{"compound": "ZrNi₂Si₂ (zirconium nickel silicide)", "space_group": "I4/mmm", "system": "(001) biaxial strain, ε∥ = +2.4%, ε⊥ = 0", "method": "PBEsol", "remark": "without LO-TO splitting", "ω_max(Γ) [cm-1]": 462}
{"compound": "TlNbO4", "space_group": "Pnc2", "method": "r²SCAN+D3(BJ)-ATM", "remark": "without LO-TO splitting", "ω_max(Γ) [cm-1]": 826}
{"compound": "As₃Ga₅InSb₃", "space_group": "P3m1", "system": "+0.8% (0001) biaxial strain", "method": "PBEsol", "lowest optical phonon frequency at Γ (imaginary shown as negative) [cm-1]": 29.93}
{"compound": "HfMoSi (hafnium molybdenum silicide)", "space_group": "Fmmm", "method": "r2SCAN", "mean atomic volume [A^3/atom]": 16.1}
{"compound": "InNiSn", "space_group": "F-43m", "method": "PBEsol", "remark": "without LO-TO splitting", "ω_max(Γ) [cm-1]": 180}
{"compound": "HgHfF6", "space_group": "R-3", "method": "PBEsol", "electron effective mass [m_0]": 0.72}
{"compound": "Pt2AuZn3", "space_group": "P4/mmm", "system": "at 1.5 GPa", "method": "OFR2", "mean atomic volume [A^3/atom]": 14.4}
{"compound": "C₄SiTa₂Ti", "space_group": "P2/m", "system": "lattice fixed to that of TiAlTa₂C₄", "method": "PBEsol", "electrical resistivity at 300 K [micro-ohm cm]": 22.6}
{"compound": "ZnPbF6", "space_group": "R-3", "system": "+2% uniaxial strain along [1-100]", "method": "r2SCAN", "mean atomic volume [A^3/atom]": 14.0, "experimental value": "unstrained ZnPbF6 (R-3): volume 13.86 Å³/atom (diffraction)"}
{"compound": "Sr-Ir-Pt-In compound Sr₂IrPtIn₄", "space_group": "Amm2", "method": "PBEsol", "bulk modulus K [GPa]": 63}
{"compound": "YSc2InN", "space_group": "P4/mmm", "system": "-0.75% uniaxial strain along [110]", "method": "HSE06", "remark": "without LO-TO splitting", "ω_max(Γ) [cm-1]": 474}
{"compound": "W-Nb-Mo compound W₂NbMo", "space_group": "P1̄", "method": "SevenNet-l3i5 (machine-learned potential)", "transverse elastic wave velocity in the polycrystal [km s⁻¹]": 2.136, "ΘD (elastic) [K]": 282.2}
{"compound": "γ-GeMg₂O₄", "system": "-1.5% uniaxial strain parallel to [001]", "method": "BLYP", "remark": "without LO-TO splitting", "ω_max(Γ) [cm-1]": 707, "experimental value": "unstrained GeMg2O4 (Fd-3m): highest zone-centre phonon 777 cm⁻¹ (powder, Raman)"}
{"compound": "ScZrV₂P₂ (scandium zirconium vanadium phosphide)", "space_group": "I4mm", "method": "PBEsol", "remark": "without LO-TO splitting", "ω_max(Γ) [cm-1]": 379}
{"compound": "BaMg2As2O8", "space_group": "R-3", "system": "at 3 GPa", "method": "SevenNet-l3i5 (machine-learned potential)", "mean atomic volume [A^3/atom]": 12.9}
{"compound": "CN₄Si₂", "space_group": "Aea2", "system": "+2.4% uniaxial strain parallel to [100]", "method": "HSE06", "remark": "without LO-TO splitting", "ω_max(Γ) [cm-1]": 2356}
{"compound": "cubic spinel Ga₂O₄Zn", "system": "+3% uniaxial strain parallel to [110]", "method": "PBEsol", "lowest optical phonon frequency at Γ (imaginary shown as negative) [cm-1]": 120.2}
{"compound": "K2PtTe2", "space_group": "Cmc21", "method": "r²SCAN+D3(BJ)-ATM", "lowest optical phonon frequency at Γ (imaginary shown as negative) [cm-1]": 13.51, "mean electronic dielectric constant ε∞": 6.261, "long-wavelength refractive index n∞ averaged over polarisation directions": 2.502}
{"compound": "Ca₂O₄Si", "space_group": "Fddd", "method": "PBEsol", "bulk modulus K [GPa]": 105, "experimental value": "Ca2O4Si (P21/c): bulk modulus 103 GPa (powder)"}
{"compound": "Na₂SScSe₃Y", "space_group": "Pm", "method": "r2SCAN", "mass density [g/cc]": 3.951, "average nearest-neighbour interatomic distance [angstrom]": 2.769, "a [angstrom]": 6.917, "unit-cell edge length b [angstrom]": 3.992, "unit cell dimension c [angstrom]": 7.221, "∠(a, c) of the conventional cell [degrees]": 108.9}
{"compound": "ZrS2", "space_group": "P63mc", "system": "-4.5% biaxial strain in the (0001) plane", "method": "LDA", "strain-induced change in total energy [meV/atom]": 51.56, "half-trace of the in-plane stress tensor (compression negative) [GPa]": -9.322}
{"compound": "ZrRhBi", "space_group": "F-43m", "system": "+2% biaxial strain in the (001) plane", "method": "SCAN", "mean atomic volume [A^3/atom]": 22.1}
{"compound": "Ba₂CaO₃S₃Zn₃", "space_group": "R3", "method": "r²SCAN+D3(BJ)-ATM", "total (electronic + ionic) dielectric constant": 11.4}
{"compound": "CuO₃Si", "space_group": "Pmma", "system": "(001) biaxial strain, ε∥ = +1%, ε⊥ = 0", "method": "r²SCAN+D3(BJ)", "remark": "not the ground state", "lowest optical phonon frequency at Γ (imaginary shown as negative) [cm-1]": 38.37}
{"compound": "Nb-Rh-Ni compound NbRhNi", "space_group": "I4mm", "system": "lattice fixed to that of NbRhAu", "method": "AM05", "DOS within ~0.2 eV of EF [states/eV per atom]": 0.696, "mean Fermi velocity ⟨vF⟩ [10⁵ m/s]": 2.907}
{"compound": "α-B", "space_group": "R-3m", "system": "+1.5% uniaxial strain along [11-20]", "method": "HSE06", "calculated direct gap Eg,dir [eV]": 2.639, "experimental value": "B (amorphous): smallest direct gap 1.38 eV (film, from spectral dependence of imaginary permittivity, optical constants)"}
{"compound": "B₂CIr₂La", "space_group": "I4/mmm", "method": "vdW-DF-cx", "DOS within ~0.2 eV of EF [states/eV per atom]": 0.399}
{"compound": "Ca₂ZnPtN (calcium zinc platinum nitride)", "space_group": "P4/mmm", "method": "optB88-vdW", "mean atomic volume [A^3/atom]": 18.3}
{"compound": "AsNa₃S₄", "space_group": "Pmn2₁", "method": "r2SCAN", "total (electronic + ionic) dielectric constant": 5.5}
{"compound": "CdNaO₄P", "space_group": "I4̄", "system": "-1.5% (100) biaxial strain", "method": "HSE06", "calculated direct gap Eg,dir [eV]": 5.505}
{"compound": "PbCdSSe", "space_group": "P63mc", "method": "PET-OMat-S (machine-learned potential)", "ΔEf [eV atom⁻¹]": -0.49}
{"compound": "Au₄H₄S₃Se", "space_group": "Cm", "system": "-2.4% (100) biaxial strain", "method": "rVV10", "remark": "without LO-TO splitting", "ω_max(Γ) [cm-1]": 2421}